Calculated properties

r2SCAN meta-GGA run on ordered In0.8Ga0.2Sb0.8As0.2 [Imm2] finished: energy of formation = -0.2 eV/atom
r2SCAN meta-GGA run on PdNi [R-3m], (10-10) surface, 6.1 Å film finished: net moment = 0.6 μB/atom
DFT (PBEsol) run on NbMo2CN2 [P-6m2] finished: density of states within about 0.4 eV of the Fermi level = 0.270 states/eV per atom
PET-OMAD-S (machine-learned potential) run on SnPbGe2 [P3m1], (11-20) face, 8.9 Å thick film finished: surface energy = 0.6 J/m2
PBE0 run on half-Heusler ScNiSb [F-43m], (110) face, 14.9 Å thick film finished: theoretical band gap = 1.0 eV; vs measured: bulk ScNiSb (F-43m): band gap 0.38 eV (Arrhenius fit of resistivity)
DFT (PBE) run on GeSi2N4 [P21/m], (010) surface, 4.4 Å film finished: electron affinity = 5.2 eV
r2SCAN+D3(BJ) run on zinc-blende AlP [F-43m], (110) surface, 7.7 Å film finished: electron affinity = 4.4 eV
DFT (PBE) run on Mo3B2 [P4/mbm] finished: lattice constant a = 6.020 Å, lattice constant c = 3.158 Å; vs measured: a = 6, c = 3.1 Å (tetragonal)
PET-OMAD-S (machine-learned potential) run on MoAl12 [Im-3], neutral V_Al, 26-atom simulation cell, Mo-rich chemical potentials finished: defect formation energy = 1.3 eV
DFT (PBE) run on MoGeSi [I4mm] finished: elastic constant C33 = 386.1 GPa, elastic constant C44 = 162.6 GPa
r2SCAN meta-GGA run on Hg4SeTe3 [Cm] finished: mean distance from Hg to its 4 nearest neighbours = 2.810 Å
MACE-MPA-0 (machine-learned potential) run on CuInSnO4 [Imma] finished: shear modulus (Hill average) = 26.97 GPa, Young's modulus (Hill average) = 74.79 GPa, Poisson's ratio (Hill average) = 0.387, longitudinal speed of sound in a polycrystal = 4.762 km/s, transverse speed of sound in a polycrystal = 2.047 km/s, elastic Debye temperature = 290.6 K
r2SCAN meta-GGA run on Ti2Pt2GeSi [P-4m2], Ta substituting for Ti (site 1 of 2), under -0.75% of biaxial strain in the (001) plane, 12.5% Ta finished: theoretical widest gap near the Fermi level = 1.044 eV, theoretical gap between filled and empty levels = 0.000 eV
HSE06@PBE run on ordered HfS0.75Se1.25 [Cm], free-standing 2D crystal, 2 layers thick finished: ionization energy = 6.1 eV
DFT (PBE) run on ordered Sc0.5Ga0.5N [P3m1], (11-20) face, 10.2 Å thick film finished: mean distance to the nearest neighbour = 1.965 Å, distance between the film's outermost nuclei = 8.685 Å, shortest distance between two atoms = 1.873 Å
PBE+D3 run on ZnSiN2 [P3m1], (11-20) surface, 9.1 Å film finished: ionization energy = 5.1 eV
EAM (force field) run on Fe2PtNi9 [P-3m1] finished: elastic constant C44 = 63.38 GPa, Poisson's ratio (Hill average) = 0.323, longitudinal speed of sound in a polycrystal = 5.169 km/s, transverse speed of sound in a polycrystal = 2.641 km/s, elastic Debye temperature = 395.3 K
DFT (PBEsol) run on δ′-dititanium nitride, neutral V_N, 30-atom simulation cell, Ti-rich chemical potentials finished: defect formation energy = 0.5 eV
r2SCAN meta-GGA run on K4HgP2 [R-3m], Ba substituting for K (10-fold site), 1 in 16 (remark: doubtful) finished: lattice constant c = 27.07 Å
DFT-LDA run on alpha-ZrNI [Pmmn], sheet, 2 layers finished: hole mass (harmonic mean over directions) = 0.271 m_e
optB88-vdW run on LiZrTa [P63/mmc], (10-10) surface, 12.4 Å film finished: work function = 3.0 eV
DFT (PBE) run on ScLiSn [F-43m], neutral Sc_Sn, 24-site supercell finished: mean outward shift of the defect site's first shell of neighbours = 0.090 Å, largest shift of a host atom = 0.103 Å
PET-OMAD-S (machine-learned potential) run on Zn2SSe [P3m1] finished: volume = 21 Å³/atom
DFT (PBEsol) run on ferroelectric LiTaO3 [R3c] finished: static permittivity = 41; vs measured: static permittivity 45 (single crystal)
r2SCAN meta-GGA run on Hf9Si9C16P2 [Cm], middle impurity pair finished: shortest distance between the two P atoms = 4.668 Å
DFT (PBE) run on Co2FeAl [P4/mmm], (110) face, 8.1 Å thick film finished: net moment = 1.2 μB/atom
DFT (PBE) run on MgHgZnS3 [P3m1], (11-20) face, 7.9 Å thick film finished: electron affinity = 3.9 eV
DFT-LDA run on YAlIn2N4 [Cmmm] (remark: doubtful: it includes the strain energy of another functional's geometry) finished: energy of mixing from YAl3N4 and YIn3N4 in the Cmmm structure = 29.00 meV/atom
DFT (PBEsol) run on HgS [P63mc], (10-10) surface, 10.8 Å film finished: work function = 5.1 eV
DFT (PBEsol) run on Heusler TiFe2Sn finished: density of states within about 0.4 eV of the Fermi level = 0.413 states/eV per atom
PBE+D3(BJ) run on RbAgIn2Br8 [P-1] finished: theoretical band gap = 0.9 eV
DFT (PBE) run on CdSnO3 (cadmium metastannate) [C2/m], (001) face, 21.6 Å thick film finished: surface energy = 0.8 J/m2